DFT results

formula & space group & case & functional & remark & cell volume per atom [A^3/atom] & measured \\
\hline
SrBi2S4 & No. 166 & R-3m site ordering, fraction of unlike pairs = 40% & rev-vdW-DF2 & - & 26 & - \\
6H-Ba4Ta2O9 & No. 176 & uniaxial [1-100] strain of +1.2% & GGA-PBEsol & - & 18 & unstrained Ba4Ta2O9 (P63/m): volume = 17.83 Å³/atom (diffraction) \\
Sc4Bi2SeS & No. 119 & - & HSE06 & - & 23 & - \\
Nb2W3Ni & No. 5 & under an applied pressure of 8 GPa & HSE12s & - & 15 & - \\
Co3Zn & No. 166 & - & GGA-PBEsol & - & 11 & - \\
C6Br6 & No. 14 & (100) biaxial strain, ε = -0.75% & CHGNet 0.3.0+D3(BJ) (machine-learned potential) & doubtful: it relaxed to a cell whose proportions differ from the given one's by over 8% & 20 & - \\
Mn2FeNi9 & No. 164 & - & GGA-PBEsol & - & 11 & - \\
Nd2MnO4 & No. 139 & - & r²SCAN & - & 14 & - \\
Sr2MgAl3 & No. 8 & - & GGA-PBEsol & - & 26 & Sr2MgAl3 (P63/mmc): volume = 29.69 Å³/atom (293 K, diffraction) \\
Mn4AuAl5 & No. 123 & - & PET-OMat-S (machine-learned potential) & - & 14 & - \\
C2P4O4Se3 & No. 15 & - & rVV10 & - & 20 & - \\
Fe2CoPt3 & No. 65 & under an applied pressure of 20 GPa & PET-OMat-S (machine-learned potential) & - & 12 & - \\
Cu3Ta13 & No. 38 & - & r²SCAN & - & 17 & - \\
C8H8Br4 & No. 14 & (001) biaxial strain, ε = +1.5% & r²SCAN+D3(BJ) & - & 13 & unstrained C8H8Br4 (P21/c): volume = 13.40 Å³/atom (173 K, diffraction) \\
Ba2SH2 & No. 139 & - & HSE06 & - & 23 & - \\
MnRhCoGe & No. 216 & - & LDA & - & 12 & - \\
W2CoAg & No. 25 & under an applied pressure of 2 GPa & r²SCAN & - & 14 & - \\
bct Sn & No. 139 & - & MACE-MPA-0 (machine-learned potential) & - & 27 & volume = 29.51 Å³/atom (diffraction) \\
Pt5Cu & No. 65 & - & SevenNet-l3i5 (machine-learned potential) & - & 15 & - \\
V2AgO6 & No. 2 & under an applied pressure of 8 GPa & GGA-PBEsol & - & 11 & - \\
ZrV2O6 & Cm & spins parallel & AM05 & - & 11 & - \\
Ge6SiC & No. 156 & (0001) biaxial strain, ε = -2.4% & N12 & - & 19 & - \\
AuPd4In & Cmmm & - & r²SCAN+rVV10 & - & 16 & - \\
Hf2Mn3Fe & No. 166 & - & r²SCAN & - & 14 & - \\